How well do first-principles methods describe inverse Heusler Mn2CoGe?

Net moment: calculated: r²SCAN 1.78 μB/atom; LDA 0.749 μB/atom; vdW-DF-cx 0.746 μB/atom; LDA (VWN) 0.75 μB/atom; optB86b-vdW 0.749 μB/atom; PBE 0.75 μB/atom; r2SCAN+rVV10 1.989 μB/atom; WC 0.75 μB/atom | measured: 0.7475 μB (saturation moment per atom, polycrystal, 5 K, SQUID)